Computed values

When Ga2Al3N5 (R3m) is calculated with DFT (PBEsol), the CBM effective mass is 0.24 mₑ.
When MgAlGaSnAs4 (I-4) is calculated with PET-MAD-S 1.6 (machine-learned potential), the B$_{0}$ is 59 GPa.
We ran DFT (r2SCAN) on triclinic bismuth niobate and found that its length of lattice vector a is 5.544 Å, its cell length b is 7.652 Å, its c-axis lattice parameter is 7.969 Å, its volumetric mass density is 7.365 g/cm^3, its average nearest-neighbor distance is 1.976 Å and its Bi–neighbour distance averaged over the 6 closest atoms is 2.418 Å. As measured, it has a = 7.61, b = 5.536, c = 7.919 Å (powder X-ray diffraction, on the paper's own axes). As measured, BiNbO4 (phase not stated) has a density of 7.297 g/cm³ (from XRD lattice parameters).
When Ca4HgO5 (I4/m) is calculated with SevenNet-0 (machine-learned potential), the mean atomic volume is 14.3 Å³ per atom.
When Zr2SiGeO8 (I-4m2) (-1% biaxial strain in the (110) plane) is calculated with DFT (r2SCAN), the length of lattice vector a is 6.681 Å, the c-axis lattice parameter is 6.067 Å, the volumetric mass density is 5.044 g/cm^3, the average nearest-neighbor distance is 1.754 Å, the shortest center-to-vertex distance in the Zr coordination polyhedron is 2.105 Å and the distance from zirconium to the furthest atom in its first coordination sphere is 2.308 Å.
We ran RS-DDH on YVO4 (I41/amd) and found that its theoretical minimum direct band gap is 5.056 eV. Measurements on YVO4 (I41/amd) find a band gap of 3.5 eV.
We ran r2SCAN+rVV10 on NiCu (Pmma) and found that its mean atomic volume is 10.8 Å³ per atom.
When Fr$_{2}$AgAsCl$_{6}$ (Fm$\bar{3}$m) is calculated with DFT (PBEsol), the elastic stiffness c44 is 12.93 GPa, the Poisson's ratio ν$_{H}$ in the Hill approximation is 0.327, the longitudinal sound velocity v$_{l}$ (polycrystalline) is 3.148 km/s, the shear sound speed (polycrystalline) is 1.596 km/s and the Debye characteristic temperature from elastic data is 176.0 K.
We ran DFT (LDA) on Y$_{2}$Se$_{2}$Te (Immm) and found that its m$_{h}$* (harmonic average over directions) is 0.287 mₑ, its isotropic shear modulus μ (Hill approximation) is 24.07 GPa, its Hill-averaged Young's modulus is 61.12 GPa, its Poisson's ratio ν$_{H}$ in the Hill approximation is 0.270 and its longitudinal sound velocity v$_{l}$ (polycrystalline) is 3.841 km/s.
When HgZn$_{5}$Te$_{6}$ (C222) is calculated with DFT (r2SCAN), the formation energy from the elements is -0.50 eV atom⁻¹.
We ran DFT (r2SCAN) on AgMnCdAlO$_{4}$ (I$\bar{4}$) and found that its magnetic moment is 0.62 μ_B/atom.
We ran AM05 on NaHCl$_{2}$ (Pnnm) and found that its mean atomic volume is 22.0 Å³ per atom.
When Ta$_{2}$VPt (P4/mmm) is calculated with OFR2, the density of electronic states g(E) within roughly 0.2 eV on either side of the Fermi level is 0.912 states/eV per atom and the Fermi velocity averaged over the Fermi surface is 3.573 10⁵ m/s.
We ran CAM-B3LYP on LaFeF$_{6}$ (Fm$\bar{3}$m) (biaxial ε$_{∥}$ = -0.8%, (110) plane) and found that its theoretical electronic band gap is 8.48 eV.
We ran PET-OMat-S (machine-learned potential) on Mn3Co4Ge (I4/mmm) (-0.8% biaxial strain in the (100) plane) and found that its ΔE vs. the undeformed cell is 1.933 meV atom⁻¹ and its avg. in-plane stress (+ = tension) is -3.392 GPa.
When Sc$_{6}$GaN$_{7}$ (R$\bar{3}$) is calculated with DFT (PBEsol), the mean atomic volume is 10.9 Å³ per atom.
When BaInZnGa2 (F222) is calculated with DFT (r2SCAN), the length of lattice vector a is 6.457 Å, the cell length b is 6.465 Å, the c-axis lattice parameter is 11.37 Å, the volumetric mass density is 6.398 g/cm^3, the average nearest-neighbor distance is 2.841 Å and the In–neighbour distance averaged over the 4 closest atoms is 2.753 Å.
When Ga$_{2}$AlAsBi$_{2}$ (P3m1) (in the Ga$_{2}$AlAsSb$_{2}$ lattice) is calculated with r2SCAN+SOC, the density of electronic states g(E) within roughly 0.2 eV on either side of the Fermi level is 0.048 states/eV per atom.
When Ir$_{4}$Ni (Immm) is calculated with rVV10, the theoretical electronic band gap is 0.00 eV.
When Pt$_{3}$TeS$_{5}$ (Cm) (uniaxially strained by +3% along [010], zero transverse strain) is calculated with BEEF-vdW (remark: doubtful: it relaxed to a cell whose proportions differ from the given one's by over 8%), the ΔE vs. the undeformed cell is 8.485 meV atom⁻¹ and the axial stress under uniaxial loading (tensile positive) is 4.029 GPa.
We ran hybrid DFT (HSE06) on Mg4Te3S (Cm) and found that its Te–neighbour distance averaged over the 4 closest atoms is 2.777 Å and its S–neighbour distance averaged over the 4 closest atoms is 2.533 Å.
We ran PET-OMat-S (machine-learned potential) on magnesium nitride (R$\bar{3}$c) (under 8 GPa pressure) and found that its directionally averaged lattice thermal conductivity κ$_{L}$ at 300 K is 14.44 W/(m K), its phonon thermal conductivity κ$_{ph}$ in the plane normal to c at 300 K is 13.66 W/(m K), its c-axis phonon thermal conductivity κ$_{ph}$ at T = 300 K is 15.98 W/(m K) and its direction-averaged lattice contribution to the thermal conductivity at 300 K with every element isotopically pure is 14.96 W/(m K).
When CsZnInBr$_{5}$Cl (P1) is calculated with DFT (LDA) (remark: doubtful: it includes the strain energy of another functional's geometry), the mixing enthalpy with respect to P312 CsZnInCl$_{6}$ and P312 CsZnInBr$_{6}$ is -0.575 meV atom⁻¹.
When Zn$_{2}$SnGeSb$_{4}$ (I$\bar{4}$) is calculated with DFT (r2SCAN), the lowest zone-center optical phonon frequency (negative if imaginary) is 51.68 1/cm.
We ran DFT (PBEsol) on AgPbAsO$_{4}$ (P$\bar{1}$) (remark: without LO-TO splitting) and found that its highest optical phonon frequency at Γ is 776 1/cm.
When Ti$_{2}$Ir$_{3}$Ga (P4/mmm) is calculated with MACE-MPA-0 (machine-learned potential) (remark: doubtful: the cell is unstable against strain in DFT), the elastic stiffness c11 is 167.5 GPa, the elastic stiffness c12 is 263.4 GPa, the elastic stiffness c13 is 185.8 GPa, the elastic stiffness c33 is 382.7 GPa and the elastic stiffness c44 is 79.50 GPa.
When Na3LiSe2 (P-4m2) is calculated with SevenNet-l3i5+D3(BJ) (machine-learned potential), the formation energy from the elements is -1.12 eV atom⁻¹.
We ran DFT (r2SCAN) on Y$_{3}$ScC$_{2}$Te$_{2}$ (P3m1) and found that its mean atomic volume is 21.4 Å³ per atom.
We ran DFT (r2SCAN) on ordered ScGa$_{0.5}$Al$_{1.5}$ (R$\bar{3}$m) and found that its density of electronic states g(E) within roughly 0.2 eV on either side of the Fermi level is 0.522 states/eV per atom, its free-carrier plasma energy averaged over all directions is 4.127 eV, its basal-plane Drude plasma energy ħω_p is 4.134 eV, its free-carrier plasma energy in the c direction is 4.113 eV, its orientation-averaged ρλ product is 14.23 10⁻¹⁶ Ω m² and its ab-plane ρ × λ is 14.29 10⁻¹⁶ Ω m².
We ran hybrid DFT (HSE06) on TiPdGe (P-62m) and found that its mean atomic volume is 15.4 Å³ per atom. Experiment gives it a volume of 15.52 Å³/atom (293 K, diffraction).
We ran rVV10 on Nb$_{2}$O$_{2}$I$_{3}$Br (P1) and found that its CBM effective mass is 0.88 mₑ.
When stannite Cu$_{2}$HgGeS$_{4}$ (I$\bar{4}$2m) (under uniaxial strain of -0.75% in the [110] direction) is calculated with DFT (r2SCAN), the lowest zone-center optical phonon frequency (negative if imaginary) is 43.93 1/cm.